First-principles data

Within HSE06 hybrid DFT, Au₃SeF₂ (Immm) (remark: without LO-TO splitting) is found to have a top optical phonon of 267 cm⁻¹.
Within r2SCAN meta-GGA, scheelite-type ScVO₄ (I4₁/a) (ε_biax = +0.75% in the (001) plane) is found to have an energy relative to the unstrained cell of 1.258 meV/atom and a mean in-plane stress, positive in tension of 2.550 GPa.
ScAgTe₂ (P4̄2₁m) was studied in MS-B86bl, where its volume equals 26.8 Å³ per atom.
Within HISS, Ta₂W₃IrAl₂ (P4mm) is found to have a calculated band gap of 0.00 eV.
Within GGA-PBEsol, ZrTi₅C₆ (P4/mmm) is found to have a lattice constant a of 3.095 Å, a lattice constant c of 13.06 Å, a density of 5.343 g/cm³ and a mean distance to the nearest neighbour of 2.131 Å.
PbSnS₂ (P6₃mc) (at the lattice parameters of CdSnS₂) was studied in r2SCAN+rVV10 (remark: without LO-TO splitting), where its top optical phonon equals 316 cm⁻¹.
Within SevenNet-0 (machine-learned potential), Ca₂AuCuP₂ (P6̄m2) (ε_biax = +1% in the (101̄0) plane) (remark: without LO-TO splitting) is found to have a top optical phonon of 311 cm⁻¹.
ordered NbSe₀.₅S₀.₅ (Pmm2) was studied in r2SCAN meta-GGA, where its volume equals 16.8 Å³ per atom.
Within HSE06+D3, P (R3̄m) (4 GPa) (remark: without LO-TO splitting) is found to have a top optical phonon of 627 cm⁻¹. Experiment gives P (orthorhombic A17 black phosphorus, Cmce) at ambient pressure a highest zone-centre phonon of 467 cm⁻¹ (Raman).
Within PET-OMat-S (machine-learned potential), NaAgZnSiTe₄ (I4̄) is found to have an energy of formation of -0.35 eV per atom.
AuIrTe2 (R-3m) was studied in HSE06 hybrid DFT, where its volume equals 27.1 Å³ per atom.
Within r2SCAN meta-GGA, AgCu2Al (P-6m2) is found to have a density of states within about 0.2 eV of the Fermi level of 0.204 states/eV per atom, a mean Fermi velocity of 9.971 10⁵ m/s, a shear modulus (Hill average) of 51.11 GPa, a Young's modulus (Hill average) of 135.2 GPa, an elastic constant C11 of 203.3 GPa and an elastic constant C12 of 96.89 GPa.
YPt₂Al₃ (P6/mmm) was studied in SOGGA, where its resistivity times mean free path, ρλ (along c) equals 13.93 10⁻¹⁶ Ω m².
PbHg2ZnSe4 (Pm) was studied in GGA-PBEsol (remark: doubtful), where its mean electronic relative permittivity equals 11.35 and its long-wavelength refractive index (mean over directions) equals 3.368.
Within DFT-LDA, Ag₂Sb (Fm3̄m) is found to have a bulk modulus of 87 GPa.
Ti3ZnC (P63/mmc) was studied in HSE06 hybrid DFT, where its energy of formation equals -0.47 eV per atom.